BrCoSe (P-1), S on the Se site (SSe), sublattice concentration 1/12; PBEsol+DMFT; maximum PM-phase persistent d-shell moment: 0.045 μB; instantaneous d-shell moment (maximum over sites): 1.333 μB
intermetallic ZrPd14Sn (P4/mmm); MS-PBEl; density of states N(E) averaged over approximately E_F ± 0.4 eV: 0.997 states/eV per atom
intermetallic Ni5In3Sn2 (Cmcm); DFT-PBEsol; heat of formation: -0.25 eV/atom
Li2O (Pnma), (001) surface, 5.8 Å film; EV93; CBM depth below vacuum: 1.19 eV
palladium germanide (Pd2Ge) (P31m), Sb on the Ge site (SbGe) (site 2 of 2), sublattice concentration 1/9; GAM; density of states N(E) averaged over approximately E_F ± 0.4 eV: 0.213 states/eV per atom
Br4Cl2TiTl2 (C2/m), (110)-oriented surface, 11.5 Å thick film; PET-MAD-S 1.6 (machine-learned potential); surface energy per unit area: 0.06 J/m^2
PbSb2O6-type MnO6Sb2; DFT-PBEsol; maximum site-projected spin moment: 4.354 μB; vs measured: MnO6Sb2 (P321): ordered moment 4.6 μB (for Mn, at 2.6 K, by neutron diffraction, on a powder)
Cd3S4Se2Zn3 (P1), neutral interstitial Se (Se_i), 36-atom cell, μ_i = μ_i(pure element); DFT-r2SCAN; formation enthalpy: 1.72 eV
intermetallic Pt2CuAl (I4/mmm), (100)-oriented surface, 8.0 Å thick film; DFT-PBEsol; density of states N(E) averaged over approximately E_F ± 0.2 eV: 0.453 states/eV per atom
ruthenium palladium phosphide (RuPdP) (F-43m); DFT-PBEsol; density of states N(E) averaged over approximately E_F ± 0.2 eV: 0.394 states/eV per atom; mean Fermi velocity ⟨v_F⟩: 7.148 10⁵ m/s; Voigt–Reuss–Hill shear modulus: 93.42 GPa; VRH Young's modulus: 247.6 GPa; elastic constant C11: 466.1 GPa; elastic constant C12: 121.2 GPa
C6HfMo2Ta4Zr (Pm); DFT-HSE06; theoretical VBM–CBM gap: 0.00 eV
indium aluminum arsenide (In3AlAs4) (Amm2), Mg on the In site (MgIn) (site 1 of 2), sublattice concentration 1/12; DFT-r2SCAN; cell parameter a: 4.225 Å; cell length b: 8.478 Å; cell parameter along the c axis: 11.99 Å; average distance from the impurity site to the 4 nearest atoms: 2.588 Å; volume change per atom: -0.514 %